Computed values

(11-20)-oriented ordered Mg0.5Zn0.5Se surface (R3m), film thickness 4.1 Å
functional: HSE06@PBE
calculated E_g (direct): 3.647 eV

(100)-oriented Ga3As2Sb surface (Imm2), film thickness 6.2 Å
functional: HSE06@PBE
calculated E_g (direct): 1.204 eV

(11-20)-oriented ordered Mg0.25Cd0.25Zn0.5O surface (P3m1), film thickness 6.7 Å
functional: HSE06@PBE
calculated E_g (direct): 2.822 eV

HfTiS4 (Pc), (010) surface, 17.9 Å film
functional: PBE
calculated E_g (direct): 0.488 eV

(111)-oriented vacancy-ordered double perovskite Rb2SnBr6 surface (Fm-3m), film thickness 12.3 Å
functional: PBE0@PBE
calculated E_g (direct): 3.328 eV

(100)-oriented TiSiO4 surface (Cmmm), film thickness 9.4 Å
functional: PBE
calculated E_g (direct): 0.679 eV

(11-20)-oriented α-LiGaO2 surface (R-3m), film thickness 4.3 Å
functional: HSE06@PBE
calculated E_g (direct): 3.799 eV
observed: bulk LiGaO2 (Pna21): band gap 5.2 eV

(10-10)-oriented Sc2InN3 surface (P-3m1), film thickness 8.4 Å
functional: PBEsol
calculated E_g (direct): 0.331 eV

(11-20)-oriented Pb4SnTe5 surface (R-3m), film thickness 9.1 Å
functional: HSE06
calculated E_g (direct): 1.333 eV
observed: Pb0.8Sn0.2Te (alloy, Fm-3m): band gap 0.21 eV (300 K, p-type, near-surface region, from extrapolation of capacitance curve, electrolyte capacitance-voltage)

Hf2ZrS6 (C2/m)
functional: LDA
calculated E_g (direct): 0.847 eV

ZrSiO4 (I41/amd), (110) surface, 4.7 Å film
functional: PBEsol
calculated E_g (direct): 4.058 eV

Sc2S2Se (I-4m2)
functional: PBEsol
calculated E_g (direct): 0.511 eV

MgCdSe2 (P3m1), (11-20) surface, 8.6 Å film
functional: HSE06@PBE
calculated E_g (direct): 2.836 eV

InI, thin (001)-oriented layer, t ≈ 12 Å, outermost In atoms replaced with K
functional: HSEsol
calculated E_g (direct): 2.613 eV

paraguanajuatite (Bi2Se3), 2D slab, 2 monolayers
functional: HSE06
calculated E_g (direct): 0.941 eV
observed: Bi2Se3 (tetradymite-type layered, R-3m): optical gap 0.58 eV (few layers, film, 4 layers, optical absorption)

ordered Mg0.5Cd0.5Cl2 (C2/m), 2D slab, 1-layer
functional: HSE06
calculated E_g (direct): 5.689 eV